Computed values

Cd4Te3S (Pmm2) | HSE06+D3 | net moment: 0.0 μB/atom
TiSn2O4 (P4_2/mbc) | r2SCAN+rVV10 | net moment: 0.0 μB/atom
PbMnO3 (C2/c), neutral oxygen vacancy defect | r2SCAN | change of the net moment by a vacancy: 0.00 μB
CuAu-ordered InGaSb2 | r2SCAN | bulk modulus: 48 GPa
Ba4Nb2O9 (P321) | HSEsol | volume: 17 Å³/atom
Sr4PI5 (C2/m) | r2SCAN | electronic permittivity by r2SCAN: 3.84
Ba24Mn7GaO40 (I-4m2) | r2SCAN+U | density: 5.85 g/cm³ | energy above competing phases: 34 meV/atom
CuSiPSe (11-20) (R3m) | RPBE | adsorption energy of CO by RPBE: -0.37 eV | adsorption energy of COOH by RPBE: -0.43 eV | adsorption energy of CO less that of COOH by RPBE: 0.06 eV
Co2Ge (1 0 0) (Pnma) | RPBE | surface energy: 1.4 J/m2
FeIr3 (Pm-3m) | r2SCAN | energy of formation: -0.1 eV/atom
Mo3N2 (C2/m) | r2SCAN | bulk modulus: 337 GPa
Bi4GeTe7 (P-3m1) | HSE06+D3 | volume: 31 Å³/atom
PtAlO2 (R-3m) | r2SCAN | shear modulus: 123 GPa | Young's modulus: 315 GPa
tetragonal HgO | HSE06 | volume: 14 Å³/atom; vs measured: HgO (Imm2): volume 16.13 Å³/atom (diffraction)
SbPS4 (P-1), (001) surface | the study of adsorption in HSE06+D4 (starting from r2SCAN+rVV10's structures) | adsorption energy of CO by HSE06+D4: -0.14 eV
CrTi7(CO3)16 (P-1) | HSE06 | calculated band gap: 2.0 eV